Simulation summary

formula & symmetry & case & functional & remark & result & expt. \\
\hline
TiNbO4 & Cmmm & - & PBEsol & - & mean atomic volume 11 Å3/atom & - \\
HfZrSi2O8 & I-4m2 & neutral Si vacancy (site 1 of 2), 36-atom cell, from the pure elements & revPBE & doubtful: it includes the strain energy of another functional's geometry & formation energy E$_{f}$ 13.9 eV & - \\
WMoSe4 & Pmma & - & r²SCAN+rVV10 & - & computed E$_{g}$ (direct) 1.335 eV & WMoSe4 (alloy, P63/mmc): smallest direct gap = 1.6 eV (80 K, reflectance) \\
TiGeSi & F222 & (110) surface, 8.5 Å film & PBEsol & - & density of states within about 0.2 eV of the Fermi energy 0.569 states/eV per atom & - \\
α-MnTe & - & - & LDA & not the ground state & magnetic moment per atom 1.9 Bohr magnetons per atom & - \\
Cd1 Sb1(0 0 1) & No. 61 & 8.7-Å-thick slab & PBE & - & conduction band minimum below the vacuum level 3.8 eV & - \\
Hf1 O6 Sr2 Zr1 & No. 127 & - & PBEsol & - & unit-cell parameter a 5.725 Å; unit-cell edge length c 8.292 Å; mass density 6.610 g/cm3; average nearest-neighbor distance 2.175 Å; mean interatomic distance between zirconium and its 6 nearest neighbouring atoms 2.084 Å & - \\
Au1 Ga1 Li4 Mg2(11$\bar{2}$0) & No. 160 & 9.2-Å-thick slab & WC & - & work function φ 3.2 eV & - \\